## ScYN2 (space group P4/mmm)
DFT (r2SCAN) results
average volume per atom: 13.1 Å³ per atom

## ordered Si0.125Ge0.875 (space group Amm2, No. 38), [010] axis strained uniaxially by +1%
Tersoff (force field) results
remark: without LO-TO splitting
ω_max(Γ): 416 1/cm

## anatase HfO2
DFT (PBE) results
average volume per atom: 14.1 Å³ per atom
measured: HfO2 (P21/c): volume 11.53 Å³/atom (diffraction)

## CdF2, 2D sheet
WC results
remark: doubtful
hole eff. mass (directional harmonic avg.): 1.938 mₑ

## ordered Ge0.5Si0.5P (space group P3m1, No. 156), pressure: 1 GPa
rVV10 results
electron band mass: 0.35 mₑ

## Bi3SbTe6, 2D sheet
DFT (PBEsol) results
ionisation energy: 5.23 eV

## Ta2Ru2PtCo3 (space group C2/m, No. 12)
DFT (PBE) results
electronic density of states near the Fermi level (within about 0.2 eV): 0.948 states/eV per atom

## Al3As2Sb (space group P3m1, No. 156)
rSCAN results
average volume per atom: 25.0 Å³ per atom

## InGaAlP3 (space group Imm2, No. 44)
SCAN results
average volume per atom: 21.9 Å³ per atom

## PbAl2ZrSe6 (space group I-42m)
DFT (LDA) results
remark: doubtful: it includes the strain energy of another functional's geometry
ΔH_f: -0.61 eV/atom

## FeAl (space group Pm-3m), -2% biaxial strain in the (110) plane
DFT (PBEsol) results
remark: doubtful
mean biaxial stress (tension positive): -9.426 GPa

## ZrCoP (space group F-43m)
DFT (PBE) results
electron band mass: 2.54 mₑ

## Cu2SnGeO6 (space group R3, No. 146)
DFT (r2SCAN) results
net magnetization: 0.20 μB per atom

## WSe3 (space group P4/mbm, No. 127)
DFT (LDA) results
remark: doubtful: the gap is so narrow that the bands may be crossed or inverted
calculated band gap: 0.06 eV

## Mn3Sb4O6F6 (space group I-43m, No. 217)
PBE+U results
ΔH_f: -2.32 eV/atom

## La2V3Ge4Si (space group Ibam, No. 72)
DFT (PBE) results
ΔH_f: -0.41 eV/atom

## VReTe4 (space group P-6m2, No. 187), pressure: 0.5 GPa
rVV10 results
average volume per atom: 26.3 Å³ per atom

## PtNiS2 (space group Pmmm, No. 47), under biaxial strain of +1.5% in the (001) plane
DFT (PBEsol) results
cell length a: 3.299 Å
unit cell dimension b: 3.542 Å
unit-cell parameter c: 5.829 Å
mass density: 7.750 g/cm3
⟨d_NN⟩: 2.209 Å
shortest Ni–neighbor distance in the first coordination shell: 2.171 Å

## Si4Ge3Sn (space group P3m1)
DFT (r2SCAN) results
remark: doubtful: it includes the strain energy of another functional's geometry
ΔH_f: 0.09 eV/atom

## Ti2MoN3 (space group Immm, No. 71), pressure: 12 GPa
DFT (PBE) results
average volume per atom: 9.4 Å³ per atom

## MoTe2, sheet
RPBE results
conduction band minimum below the vacuum level: 3.77 eV

## hcp Re (space group P6_3/mmc, No. 194), pressure: 10 GPa
DFT (LDA) results
average volume per atom: 14.0 Å³ per atom
measured: Re (P63/mmc) at ambient pressure: volume 14.71 Å³/atom (diffraction)

## NaMnF5 (space group C2/c, No. 15)
PBE+U results
calculated E_g sampled on the k-grid (possibly larger than the full-zone gap, set to 0 when less than 0.1 eV): 1.02 eV

## tetragonal BaTiO3 (space group P4mm)
SevenNet-0 (machine-learned potential) results
average volume per atom: 13.6 Å³ per atom
measured: volume 12.86 Å³/atom (diffraction)